Task: estimate the PBEsol result for LiCaF$_{3}$ (Pm$\bar{3}$m, No. 221).
Answer: calculated density 3.427 g/cc, nearest-neighbor distance averaged over all atoms 2.000 Å, lattice constant a 3.694 Å and average Ca-site bond length (12 nearest neighbors) 2.612 Å

Task: estimate the WC result for C15 CaAl$_{2}$.
Answer: calculated band gap 0.00 eV

Q: What does LDA give for InI (Cmcm) (at 4 GPa)?
A: The calculated lowest direct band-gap energy E$_{dir}$ is 0.490 eV.

Task: estimate the PBEsol result for NaLi$_{2}$Sb (Fm$\bar{3}$m, No. 225) (at 7.5 gigapascals).
Answer: volume per atom 16.4 Å^3/atom

Q: What does HSE06@PBE give for ZnSO$_{4}$ (I$\bar{4}$, No. 82)?
A: The calculated band gap is 6.66 eV.

Task: estimate the PBEsol+D3(BJ) result for ordered Mg$_{0.5}$Cd$_{0.5}$Se (P3m1, No. 156).
Answer: calculated band gap 1.54 eV

Q: What does LDA give for TiGe (P6$_{3}$/mmc, No. 194)?
A: The volume per atom is 20.2 Å^3/atom.

Experimentally, unstrained Li3Sb (Fm-3m) has a volume of 17.64 Å³/atom (diffraction).
Task: estimate the LDA result for Li$_{3}$Sb (Fm$\bar{3}$m, No. 225) (uniaxial [111] strain of -1%).
Answer: volume per atom 16.2 Å^3/atom

Task: estimate the PBEsol result for HgGa$_{2}$ (Fm$\bar{3}$m, No. 225).
Answer: ν$_{VRH}$ 0.470, longitudinal sound speed in the polycrystalline material 2.540 km/s, transverse sound velocity v$_{t}$ of the polycrystalline aggregate 0.606 km/s and θ$_{D}$ from elastic constants 73.77 K

Task: estimate the PBEsol result for hexagonal PtSn ((0001) biaxial strain, ε = -3.6%).
Answer: DOS within ~0.2 eV of E$_{F}$ 0.421 states/eV per atom, average Fermi velocity 8.186 10⁵ m/s, free-carrier plasma energy averaged over all directions 7.164 eV, ħω_p,ab 7.695 eV, intraband plasma energy for polarisation parallel to the c axis 5.960 eV and product of resistivity and electron mean free path, averaged over directions 10.19 10⁻¹⁶ Ω m²

As measured, TiAl2 (Cmmm) has a volume of 16.09 Å³/atom (diffraction).
Q: What does PBE give for TiAl$_{2}$ (Cmcm, No. 63)?
A: The volume per atom is 16.2 Å^3/atom.

Q: What does LDA give for tetragonal PbTiO$_{3}$ (P4mm, No. 99)?
A: The harmonic mean of the directional hole effective masses is 0.427 m_0.